Calculated properties

We ran DFT-PBE on a (110)-cut slab of Al2Cu (t ≈ 8 Å, outermost Al atoms replaced with Ru) and found that its mean NN distance is 2.438 Å, its thickness d from the bottommost to the topmost atom is 6.823 Å and its first-neighbor distance from a substitutional site to the film's host atoms is 2.538 Å.
We ran DFT-PBE on Ti substituting for Ta in TaCr2 (space group Fd-3m) (25% Ti) and found that its DOS within ~0.4 eV of EF is 0.836 states/eV per atom.
When cubic Pt3Hg(111) (space group Pm-3m) (4.6 Å thick film) is calculated with DFT-PBEsol, the calculated bandgap is 0.00 eV.
We ran DFT-PBEsol on orthorhombic ordered PdGe0.5Si0.5(100) (space group Pmn21) (7.0 Å thick film) and found that its DOS within ~0.2 eV of EF is 0.401 states/eV per atom.
We ran SevenNet-0+D3(BJ) (machine-learned potential) on tetragonal LaSi2TaO8 (space group I-4m2) (remark: without LO-TO splitting) and found that its ω_max(Γ) is 1034 cm^-1.
We ran hybrid DFT (HSE06) on Cl substituting for S (site 5 of 5) in Zr3TiS5Se3 (space group P3m1) (6.67% Cl) and found that its calculated widest gap in the density of states around EF is 0.579 eV and its calculated HOMO-LUMO gap is 0.000 eV.
We ran DFT-PBE on tetragonal ordered Sr0.5Ba0.5H2(101) (space group P4/mmm) (14.1 Å thick film) and found that its calculated lowest direct band-gap energy E_dir is 1.509 eV.
When a two-dimensional crystal of ordered GaTe0.375Se0.125S0.5 is calculated with SevenNet-0 (machine-learned potential) (remark: doubtful: the cell and its end members may not have kept one structure), the E_mix (reference: Ga2SeS and Ga2TeS sheets of the same type) is -5.898 meV/atom.
We ran PBE0@PBE on a two-dimensional crystal of monoclinic ordered HfSe1.5S0.5 (space group Cm) (thickness of 3 layers) and found that its calculated lowest direct band-gap energy E_dir is 1.934 eV. In experiments on bulk HfSe1.5S0.5 (alloy, P-3m1), the band gap is 1.35 eV (300 K, optical absorption edge).
We ran DFT (r2SCAN) on tetragonal NbCo2Al(110) (space group P4/mmm) (5.9 Å thick film) and found that its surface energy σ is 2.47 J/m^2.
When a neutral As vacancy (VAs) (site 1 of 3) in tetragonal trimagnesium diarsenide (space group P42/nmc) (Mg-rich case, periodic cell with 40 atoms) is calculated with AM05 (remark: doubtful: it includes the strain energy of another functional's geometry), the formation enthalpy is 2.20 eV.
When rhombohedral ordered LiTa0.75Nb0.25O3 (space group R3) is calculated with DFT-PBEsol (remark: doubtful), the harmonic mean of the directional hole effective masses is 3.856 m_e.
When a neutral Al vacancy (VAl) (site 2 of 4) in monoclinic CuAl7 (space group C2/m) (32-atom supercell) is calculated with DFT-PBEsol, the mean radial displacement of the defect's first coordination shell (positive outward) is -0.049 Å and the largest atomic shift in the host crystal is 0.164 Å.
When trigonal ordered Mg0.5Zn0.5Se(11-20) (space group P3m1) (6.1 Å thick film) is calculated with DFT-PBE (remark: doubtful: it includes the strain energy of another functional's geometry), the surface energy σ is 0.34 J/m^2.
We ran DFT (LDA) on hexagonal GaVC2(11-20) (space group P63mc) (4.9 Å thick film) and found that its electron affinity χ is 4.44 eV.
When wurtzite cadmium(II) sulfide(11-20) (space group P63mc) (6.2 Å thick film) is calculated with DFT-PBE, the electron affinity χ is 4.00 eV. As measured, CdS (P63mc) has an electron affinity of 4.5 eV (n-type).
When hexagonal ordered In0.5Ga0.5Se (space group P63mc) is calculated with PET-OMat-S+D3(BJ) (machine-learned potential), the minimum optical phonon frequency ω_min at the Γ point (imaginary modes negative) is 18.19 cm^-1.
When C substituting for N (next to 2 Ge and 1 Si) in GeSiN2O (space group Cm) (1 in 12) is calculated with DFT-PBE (remark: doubtful), the calculated HOMO-LUMO gap is 1.251 eV.
When monoclinic ordered In0.5Ga0.25Al0.25P(010) (space group Cm) (10.0 Å thick film) is calculated with DFT (r2SCAN), the calculated bandgap is 1.40 eV. As measured, bulk In0.5Ga0.25Al0.25P (alloy, F-43m) has a band gap of 2.25 eV (disordered alloy, at direct-indirect crossover composition).
We ran PBE+D3(BJ) on rhombohedral SrSbSe3 (space group R-3) and found that its lattice constant a is 7.181 Å, its length of lattice vector c is 21.13 Å, its crystallographic density Dx is 4.711 g/cm3, its mean NN distance is 2.632 Å and its mean interlayer spacing ⟨d⟩ is 7.045 Å.
When orthorhombic MgFeF4(100) (space group Cmmm) (10.0 Å thick film) is calculated with PBE+U (remark: doubtful: it includes the strain energy of another functional's geometry), the surface energy σ is 1.19 J/m^2.
When GeSiC (space group C2/m) is calculated with DFT (r2SCAN), the DOS within ~0.4 eV of EF is 0.058 states/eV per atom.
We ran DFT (LDA) on tetragonal CaFe2P2(100) (space group I4/mmm) (3.8 Å thick film) and found that its magnetization M is 0.53 μ_B/atom.
When Se replacing S (SeS) (site 1 of 4) in orthorhombic ordered Ta0.75Nb0.25S2 (space group Pmm2) (sublattice concentration 1/16) is calculated with optB88-vdW (remark: doubtful: it includes the strain energy of another functional's geometry), the substitution energy is 0.67 eV.